formula & symmetry & method & calculated SOC-corrected band gap [eV] & observed \\
\hline
Bi3PdO7 & C2221 & HSE06 & 0.00 & - \\
ZrAcAsO₂ & Cmcm, No. 63 & HSE06 & 0.16 & - \\
SnAgLaSr & F-43m, No. 216 & HSE06 & 0.00 & - \\
Rh₂Sr₅Sb & I4/mcm, No. 140 & r2SCAN & 0.00 & - \\
SbSe₂ & Cmcm, No. 63 & HSE06 & 0.00 & - \\
CuIr₃Ca₂Ge₄ & P-4m2, No. 115 & r2SCAN & 0.00 & - \\
MnW₂VB₄ & Pmm2, No. 25 & r2SCAN & 0.00 & - \\
Ta₄NiS₈ & P6₃/mmc, No. 194 & r2SCAN & 0.00 & - \\
HfSrAs₂ & R3m, No. 160 & HSE06 & 0.00 & - \\
SnTiSe₄ & C2/m, No. 12 & HSE06 & 0.00 & - \\
Mo₄Ta₅Hf & P4/mmm, No. 123 & r2SCAN & 0.00 & - \\
Pt₂La₃Si₃ & Cmcm, No. 63 & r2SCAN & 0.00 & - \\
PtCo₅Se₁₂ & C2/m, No. 12 & r²SCAN+rVV10 & 0.00 & - \\
Ta2Nb2In & C2/m & r2SCAN & 0.00 & - \\
Co₃Cu₃Te₈ & R-3m, No. 166 & HSE06 & 0.00 & - \\
ZnRu₅Hf₂B₂ & P4/mbm, No. 127 & r2SCAN & 0.00 & - \\
AgIrSc₂C & P4/mmm, No. 123 & r2SCAN & 0.00 & - \\
Zn₂SrSb₂ & P-3m1, No. 164 & r²SCAN+rVV10 & 0.00 & band gap 0.27 eV (polycrystal, thermal gap from the Seebeck maximum) \\
SnInPd₆ & P4/mmm, No. 123 & r2SCAN & 0.00 & - \\
Pt₂Li₃Ge₂ & R-3m, No. 166 & r2SCAN & 0.00 & - \\
BiPd₂As & R-3m, No. 166 & HSE06 & 0.00 & - \\
Sn₂TeSe₂ & Immm, No. 71 & HSE06 & 0.00 & - \\
BiBaAs & C2/m, No. 12 & HSE06 & 0.00 & - \\
Zn₃Ir₄Nb & P4/mmm, No. 123 & r2SCAN & 0.00 & - \\
Au₈Mg₃ & C2/m, No. 12 & r2SCAN & 0.00 & - \\
Zr₃NpBa₄O₁₂ & Im-3m, No. 229 & r²SCAN+U & 2.08 & - \\
La6PtSe2S3 & C2/m & HSE06 & 0.00 & - \\
La4RuTe3 & P2/c & HSE06 & 0.00 & - \\
BaCa2Au4 & Immm & r2SCAN & 0.00 & - \\
Ti₅AuN₄ & R-3m, No. 166 & r2SCAN & 0.00 & - \\
Pt₅PdBa₁₂ & C2/m, No. 12 & r²SCAN+rVV10 & 0.00 & - \\
ZnIr₆Co & C2/m, No. 12 & r2SCAN & 0.00 & - \\